Simulation summary

Calculations on gold zinc tin selenide (Au2ZnSnSe4) in I-42m, No. 121 with DFT-PBEsol yield a mean atomic volume of 25.6 Å³/atom. With DFT-PBE, we obtain for sodium iron niobium oxide (NaFeNb2O6) in P4/mmm, No. 123 a magnetic moment of 0.32 μ_B/atom. Calculations on Ruddlesden-Popper barium orthoplumbate in I4/mmm, No. 139 (at 15 GPa) with DFT-PBE yield a mean atomic volume of 16.2 Å³/atom. In experiments on Ba2PbO4 (I4/mmm) at ambient pressure, the volume is 17.53 Å³/atom (diffraction). Calculations on zinc cadmium silicide (ZnCdSi) in Fmmm, No. 69 (on the lattice of CuCdSi) with DFT-PBEsol yield a DOS near EF (about ±0.2 eV) of 0.405 states/eV per atom.